1. MgFeCr₄O₈ [Cm]: r²SCAN+U V/N 10.5 Å³/atom
2. CaTi(BO3)2 [R-3]: DFT (r2SCAN) V/N 10.4 Å³/atom
3. lanthanum orthovanadate [P2₁/c]: DFT (r2SCAN) V/N 13.9 Å³/atom [lab value: volume = 13.90 Å³/atom (293 K, diffraction)]
4. Lu₃NbO₇ [P1̄]: DFT (r2SCAN) V/N 12.7 Å³/atom
5. Ag₃CrF₆ [R3̄c]: r²SCAN+U V/N 14.5 Å³/atom
6. HoPS [Pnma]: DFT (r2SCAN) V/N 19.6 Å³/atom
7. thallium tetrafluoroaluminate [C2/c]: DFT (r2SCAN) V/N 13.6 Å³/atom [lab value: TlAlF4 (P4/mmm): volume = 14.36 Å³/atom (diffraction)]
8. ZnBe2S3 [Fdd2]: DFT (r2SCAN) V/N 16.0 Å³/atom
9. Ba₂Ca₂As₂O [I4/mmm]: r²SCAN+rVV10 V/N 26.6 Å³/atom
10. CrV3Se6 [P-1]: DFT (r2SCAN) V/N 20.4 Å³/atom
11. anhydrous lithium hydroxide [P4/nmm]: r²SCAN+rVV10 V/N 8.5 Å³/atom [lab value: volume = 9.08 Å³/atom (diffraction)]
12. Bi2WO4(TeO3)2 [C2/c]: r²SCAN+rVV10 V/N 14.2 Å³/atom